First-principles data

## beta-tridymite SiO2 in P63/mmc
HSE06 results
calculated smallest direct gap: 7.153 eV
experiment: SiO2 (P42/mnm): optical gap 8.75 eV (single crystal, 290 K, optical absorption threshold)

## VCrSe2 in #12, ε = +2.4% along [010], all other strain components zero
PBE results
density of states within about 0.4 eV of the Fermi level: 0.622 states/eV per atom
largest spin moment on one atom: 3.451 μB
energy relative to the unstrained cell: 3.609 meV/atom
uniaxial stress, positive in tension: 2.829 GPa

## hafnium germanate in #65, (010) in-plane biaxial strain of -2.4%
HSE06@PBE results
calculated band gap: 3.80 eV

## InGaAlAs3 in P3m1
HSE06@PBE results
calculated smallest direct gap: 0.886 eV

## BaSrZr2O6 in #25
PBEsol results
static dielectric constant: 106.2

## Hf2Ti2VN5 in #12, (001) in-plane biaxial strain of -1%
PBEsol results
volume: 9.9 Å³/atom

## CoNiSn4 in #129
MACE-MPA-0 (machine-learned potential) results
shear modulus (Hill average): 33.65 GPa
Young's modulus (Hill average): 88.71 GPa
elastic constant C11: 125.5 GPa
elastic constant C12: 73.15 GPa
elastic constant C13: 46.69 GPa
elastic constant C33: 147.8 GPa

## ZrSi3C2Ge2 in R3m, at 12 GPa
PBEsol results
lattice constant a: 2.981 Å
lattice constant c: 42.56 Å
density: 5.243 g/cm³
mean distance to the nearest neighbour: 2.079 Å
shortest distance from Si to its first shell of neighbours: 1.808 Å
longest distance from Si to its first shell of neighbours: 2.593 Å